Simulation summary

orthorhombic Cs2CuPaS4 (No. 70) | HSE06 | calculated minimum direct band gap 2.36 eV
tetragonal AgI4In (No. 82) | HSE06 | calculated minimum direct band gap 2.99 eV
cubic F6HfSr (No. 225) | HSE06 | calculated minimum direct band gap 9.26 eV | density 3.63 g cm⁻³ | signed distance to the hull of all other phases (positive above) -30 meV per atom
tetragonal Br4Cu2Zn (No. 121) | HSE06 | calculated minimum direct band gap 2.87 eV | density 4.56 g cm⁻³ | signed distance to the hull of all other phases (positive above) 2 meV per atom
Cs2FeGaS4 (C2) | HSE06 | calculated minimum direct band gap 2.96 eV
orthorhombic Br2Pb | HSE06 | calculated minimum direct band gap 4.14 eV; vs expt.: optical gap = 3.97 eV (8 K, polarized reflectance)
cubic Br6Cs2Mn (No. 225) | PBE | calculated minimum direct band gap 0.93 eV
Ba3Er4O9 (R3) | HSE06 (remark: 4f levels left out) | calculated minimum direct band gap 5.17 eV
LuSc3(BO3)4 (R32) | PBE | calculated minimum direct band gap 4.09 eV
wurtzite-stannite Cu2GeS4Zn (No. 31) | HSE06 | calculated minimum direct band gap 1.82 eV; vs expt.: smallest direct gap = 2.38 eV (300 K, electrolyte electroreflectance)
orthorhombic PtS2Tl2 (No. 55) | HSE06 | calculated minimum direct band gap 1.43 eV
monoclinic ordered BSe0.2S0.8 (No. 12) | r²SCAN | calculated minimum direct band gap 2.47 eV
SrO2 (I4/mmm) | HSE06 | calculated minimum direct band gap 4.59 eV | density 4.74 g cm⁻³; vs expt.: density = 4.7 g/cm³ (tetragonal)
RbCeTe2 (R-3m) | r2SCAN+rVV10 | calculated minimum direct band gap 1.00 eV
monoclinic HfN5ScTi2 (No. 8) | HSE06 | calculated minimum direct band gap 1.95 eV
RbGaH2 (I41/amd) | HSE06 | calculated minimum direct band gap 0.93 eV